{"compound": "HfZrAlN3", "space_group": "I4mm", "method": "r²SCAN", "atomic volume [Å³ per atom]": 10.9}
{"compound": "wurtzite zinc monoxide", "method": "DFT-LDA", "computed minimum direct energy gap [eV]": 0.799, "measured": "band gap = 3.3 eV (298 K)"}
{"compound": "3C-SiC", "space_group": "F-43m", "system": "+3% biaxial strain in the (110) plane", "method": "GGA-PBEsol", "B_0 [GPa]": 180, "measured": "unstrained SiC (zinc-blende (B3, 3C), F-43m): bulk modulus = 221 GPa (powder, 300 K, in situ synchrotron XRD)"}
{"compound": "TiSiC2", "space_group": "#156", "method": "PET-OMAD-S (machine-learned potential)", "lowest optical phonon frequency at Γ (imaginary shown as negative) [cm-1]": 192.5}
{"compound": "hafnium diboride", "space_group": "#191", "system": "on the lattice of TiB2", "method": "GGA-PBE", "computed band gap E_g [eV]": 0.00, "measured": "unstrained HfB2 (phase not stated): band gap = 0 eV (metallic, no gap)"}
{"compound": "TaNbC", "space_group": "#156", "method": "GGA-PBEsol", "bulk resistivity at room temperature [μΩ cm]": 21.1}
{"compound": "rock-salt BaSe", "space_group": "Fm-3m", "system": "-3% uniaxial strain along [111]", "method": "PET-OMat-S (machine-learned potential)", "average lattice thermal conductivity at 300 K [W/m-K]": 6.825, "phonon thermal conductivity perpendicular to the c-axis at 300 K [W/m-K]": 6.750, "lattice thermal conductivity κ_L along c at 300 K [W/m-K]": 6.974, "lattice thermal conductivity (κ_xx + κ_yy + κ_zz)/3 at 300 K with one isotope per element [W/m-K]": 6.968}
{"compound": "rock-salt MgS", "space_group": "Fm-3m", "system": "at 5 GPa", "method": "HSE06@PBE", "computed minimum direct energy gap [eV]": 5.471}
{"compound": "dipotassium peroxide", "space_group": "#194", "method": "HSE06@PBE", "computed band gap E_g [eV]": 4.26}
{"compound": "PbF2", "space_group": "Fm-3m", "method": "GGA-PBEsol", "atomic volume [Å³ per atom]": 17.1, "measured": "volume = 17.38 Å³/atom (diffraction)"}
{"compound": "tetragonal rutile tin(IV) oxide", "system": "at 12 GPa", "method": "GLLB-SC", "m_h* (harmonic average over directions) [mₑ]": 1.279}
{"compound": "wurtzite AlN", "space_group": "P63mc", "system": "at 3 GPa", "method": "GGA-PBEsol", "cell length a [Å]": 3.101, "lattice parameter c [Å]": 4.961, "theoretical density [g/cm^3]": 3.295, "mean nearest-neighbor separation [Å]": 1.883, "minimum first-shell coordination distance d_min of Al [Å]": 1.883, "longest Al bond length in the first coordination shell [Å]": 1.896, "measured": "AlN (hexagonal, P63mc): a = 3.111, c = 4.974 Å (ceramic, after sintering at 4.95 GPa and 1700 C, X-ray diffraction); AlN (wurtzite, P63mc) at ambient pressure: density = 3.3 g/cm³ (298 K)"}